Calculated properties

[PBE0@PBE] Ge2STe(010) slab (Cm), 4.0 Å thick film: ionization potential = 5.49 eV
[GGA-PBEsol] cadmium magnesium selenide (Cd2MgSe3) (I-4m2), (100) surface plane, 4.3 Å thick film: ionization potential = 5.92 eV
[revTPSS] wurtzite BN(10-10) slab, 4.4 Å thick film: ionization potential = 5.76 eV
[HSE06@PBE] InAlPAs(11-20) slab (P3m1), 8.1 Å thick film: ionization potential = 5.68 eV
[GGA-PBE] GaAlNAs(11-20) slab (R3m), 5.4 Å thick film: ionization potential = 5.02 eV
[PBE0@PBE] indium gallium selenide (In3GaSe4) (Pm), 2D sheet, 1-layer-thick film (remark: doubtful): ionization potential = 6.82 eV
[GGA-PBEsol] cadmium magnesium telluride (CdMgTe2) (P3m1), (11-20) surface plane, 7.0 Å thick film: ionization potential = 5.67 eV
[PBE0@PBE] Na2Bi2S3Te(010) slab (Cm), 8.3 Å thick film: ionization potential = 5.63 eV
[GGA-PBE] mercury zinc telluride (HgZnTe2) (P3m1), (11-20) surface plane, 6.8 Å thick film: ionization potential = 5.34 eV
[rSCAN] Cs2TeCl6(111) slab (Fm-3m), 17.4 Å thick film: ionization potential = 6.17 eV
[HSE06@PBE] gallium aluminum nitride (GaAlN2) (Cm), (010) surface plane, 6.3 Å thick film: ionization potential = 6.77 eV
[HSE06@PBE] chalcopyrite CdGeP2 (I-42d), (110) surface, 6.1 Å film: ionization potential = 5.85 eV
[GGA-PBE] Zn2SiO4 (Pbam), (010) surface, 14.1 Å film: ionization potential = 5.70 eV
[r²SCAN] AlGa5Se3S3, 2D sheet (remark: doubtful): ionization potential = 6.45 eV
[optB88-vdW] 2H-WS2 (P63/mmc), sheet, 3 layers: ionization potential = 5.42 eV; vs experiment: WS2 (R3m): ionisation energy = 5.74 eV (film, 1 layer)
[GGA-PBEsol] zinc-blende CuCl(110) slab (F-43m), 7.5 Å thick film: ionization potential = 5.29 eV
[GGA-PBEsol] lanthanum lutetium oxide (LaLuO3) (P21/m), (100) surface plane, 11.9 Å thick film: ionization potential = 5.27 eV
[rev-vdW-DF2] lead vanadium oxide (PbV2O6) (C2/m), 2D sheet, 2L: ionization potential = 7.73 eV
[DFT-LDA] layered hexagonal AlN(0001) slab, 10.4 Å thick film: ionization potential = 5.64 eV; vs experiment: AlN (P63mc): ionisation energy = 9.5 eV (air-exposed epitaxial film, unchanged after sputter and anneal, synchrotron ARUPS)
[AM05] hafnium tin sulfide (HfSn2S6), 2D sheet: ionization potential = 6.65 eV
[HSE] GeSc2Se2Te2 (Imm2), (100) surface, 5.6 Å film: ionization potential = 4.79 eV
[r²SCAN] RbPb2AsBr2(11-20) slab (P-6m2), 6.4 Å thick film: ionization potential = 4.62 eV
[rSCAN] lithium silver fluoride (LiAgF2) (Pmn21), (100) surface plane, 9.4 Å thick film: ionization potential = 6.29 eV
[HSE06@PBE] rutile-type ZrO2(100) slab, 4.9 Å thick film: ionization potential = 8.81 eV